Measurements on CaCO3 (calcite, R-3c) find a formation enthalpy of -1206.8 kJ/mol, or -2.5015 eV/atom (298 K, assessed for consistency with phase equilibria). We ran SCAN on CaCO3 in P321 (remark: doubtful: it includes the strain energy of another functional's geometry) and found that its ΔE$_{f}$ is -2.49 eV per atom. When In$_{5}$CdLi$_{6}$ in P3m1, #156 is calculated with PBE+D3(BJ) (remark: doubtful), the density of states within about 0.4 eV of the Fermi energy is 0.148 states/eV per atom. We ran PBE on SnCdSeTe in Pmm2 and found that its ΔE$_{f}$ is -0.29 eV per atom. We ran PBEsol on MgZnSn2O6 in R3 (at 6 GPa) (remark: without LO-TO splitting) and found that its ω$_{max}$(Γ) is 641 cm^-1. When Al$_{9}$CuAgIr in P4mm, #99 is calculated with PBE, the volume is 15.5 A^3/atom. When GaInPAs in Cm, #8 ((001) in-plane biaxial strain of +3%) is calculated with HSE06@PBE (remark: doubtful: the step to a band edge, which was taken from another method's bands, may not hold here), the theoretical VBM–CBM gap is 0.00 eV. We ran GFN1-xTB (tight binding) on MoWS$_{2}$Se$_{2}$ in Pm, #6 (remark: without LO-TO splitting) and found that its ω$_{max}$(Γ) is 397 cm^-1. We ran PBE+D3(BJ) on Sn$_{2}$V$_{2}$S$_{7}$Se in P3m1, #156 and found that its ΔE$_{f}$ is -0.65 eV per atom. When RbLaCuO3 in Imm2 (at 2 GPa) is calculated with MACE-MPA-0 (machine-learned potential), the volume is 15.6 A^3/atom. When FeCoB2 in Pmn21 is calculated with MACE-MPA-0 (machine-learned potential), the volume is 7.7 A^3/atom. When Fe$_{4}$LaSb$_{12}$ in Im$\bar{3}$, #204 is calculated with TPSS, the total magnetic moment per atom is 0.06 Bohr magnetons per atom. When ilmenite-type ZnSiO$_{3}$ in R$\bar{3}$, #148 is calculated with vdW-DF, the theoretical E$_{g}$ (direct) is 4.130 eV. We ran GW (G0W0 from PBE) on SrZrO3 in Pm-3m (on the lattice of SrTiO3) and found that its theoretical VBM–CBM gap is 5.29 eV. When InB$_{2}$N$_{2}$As in P3m1, #156 is calculated with rev-vdW-DF2, the density of states within about 0.2 eV of the Fermi energy is 0.126 states/eV per atom. We ran r²SCAN on pyrochlore Hf$_{2}$Y$_{2}$O$_{7}$ in Fd$\bar{3}$m, #227 (uniaxial strain ε = -2% along [001]) and found that its volume is 12.8 A^3/atom. When unstrained Ag (P63/mmc) is measured, the volume is 17.81 Å³/atom (diffraction). We ran PBE+D3(BJ) on hcp Ag in P63/mmc (+3% biaxial strain in the (0001) plane) and found that its volume is 17.6 A^3/atom. When TiSnPb$_{2}$O$_{6}$ in Pmm2, #25 is calculated with PBE (remark: doubtful), the direction-averaged hole mass m$_{h}$ (harmonic mean) is 0.678 m₀. We ran PBE on TiZrPb$_{2}$O$_{6}$ in P4mm, #99 (uniaxial strain ε = -1% along [110]) (remark: doubtful) and found that its shortest Zr nearest-neighbour distance is 1.948 Å. When Cu2RhCoAl4 in P4/mmm is calculated with RPBE (remark: doubtful: it includes the strain energy of another functional's geometry), the ΔE$_{f}$ is -0.50 eV per atom. When Mo$_{3}$WS$_{8}$ in Imm2, #44 ((010) in-plane biaxial strain of -1%) is calculated with optB88-vdW, the strain energy E$_{s}$ is 3.103 meV atom⁻¹ and the ⟨σ$_{∥}$⟩ (tension positive) is -2.715 GPa. We ran MACE-MPA-0 (machine-learned potential) on KLaHf2O6 in Fm-3m and found that its polycrystalline shear modulus in the Voigt-Reuss-Hill approximation is 92.25 GPa, its Young's modulus (Voigt–Reuss–Hill average) is 233.5 GPa, its elastic constant C$_{11}$ is 332.1 GPa, its elastic constant C$_{12}$ is 83.05 GPa, its elastic constant C$_{44}$ is 75.35 GPa and its ν (Hill average) is 0.266. When RuSb$_{4}$ in P2$_{1}$/c, #14 is calculated with PBE (remark: without LO-TO splitting), the ω$_{max}$(Γ) is 191 cm^-1. We ran PET-MAD-S 1.6 (machine-learned potential) on BiCuO$_{2}$ in Immm, #71 ((010) in-plane biaxial strain of -2.25%) and found that its strain energy E$_{s}$ is 9.891 meV atom⁻¹ and its ⟨σ$_{∥}$⟩ (tension positive) is -4.520 GPa. When CdK$_{2}$SiSe$_{4}$ in I$\bar{4}$, #82 (uniaxial strain ε = +1% along [110]) is calculated with PET-OMAD-S (machine-learned potential), the volume is 29.2 A^3/atom. We ran LDA on AlInScN$_{3}$ in P3m1, #156 and found that its electron effective mass is 0.52 m₀. We ran PBE+D3(BJ) on orthorhombic ZnSiN$_{2}$ (uniaxial strain ε = +3% along [010]) and found that its theoretical VBM–CBM gap is 3.50 eV. As measured, HgCu2I4 (I-42m) has a band gap of 1.96 eV (film, optical measurement). We ran PBEsol0 on beta-HgCu$_{2}$I$_{4}$ in I$\bar{4}$2m, #121 and found that its theoretical E$_{g}$ (direct) is 2.125 eV. We ran r²SCAN on In$_{3}$PAs$_{2}$ in Imm2, #44 and found that its bulk modulus K is 61 GPa. When FeZnTe2 in P-4m2 is calculated with r2SCAN+rVV10, the max. atomic spin moment m$_{s}$ is 3.095 μ_B. When VTiBa$_{2}$S$_{6}$ in P$\bar{3}$m1, #164 ((0001) in-plane biaxial strain of +1%) is calculated with PBE, the cell length a is 6.855 Å, the unit-cell parameter c is 5.642 Å, the density is 4.092 g/cc, the mean nearest-neighbor separation is 2.593 Å, the shortest Ba nearest-neighbour distance is 3.400 Å and the longest center-to-vertex distance in the Ba coordination polyhedron is 3.523 Å. We ran GFN1-xTB (tight binding) on GeSi$_{4}$C$_{4}$Sn in P3m1, #156 ((0001) in-plane biaxial strain of +0.75%) and found that its density of states within about 0.2 eV of the Fermi energy is 0.325 states/eV per atom, its strain energy E$_{s}$ is 1.788 meV atom⁻¹ and its ⟨σ$_{∥}$⟩ (tension positive) is 2.774 GPa. We ran PBEsol on IrNi3Ge2Si2 in Pm and found that its shortest Ge nearest-neighbour distance is 2.354 Å and its longest center-to-vertex distance in the Ge coordination polyhedron is 2.783 Å.